DFT results

Experimentally, Ge3 K1 O9 Ta1 (P-6c2) has a highest zone-centre phonon of 976 cm⁻¹ (powder, Raman). According to r2SCAN, hexagonal Ge3 K1 O9 Ta1 (P6̄c2) (remark: without LO-TO splitting) has an ω_max(Γ) of 987 1/cm.
At the r²SCAN+rVV10 level, tetragonal Bi1 Li1 S2 (I4₁/amd) (remark: without LO-TO splitting) shows an ω_max(Γ) of 228 1/cm.
According to r2SCAN, monoclinic I2 K1 Na1 O6 (Pc) (remark: without LO-TO splitting) has an ω_max(Γ) of 804 1/cm.
Experimentally, ErVO4 (I41/amd) has a highest zone-centre phonon of 890 cm⁻¹ (Raman). According to r2SCAN, scheelite-type ErVO₄ (remark: without LO-TO splitting) has an ω_max(Γ) of 847 1/cm.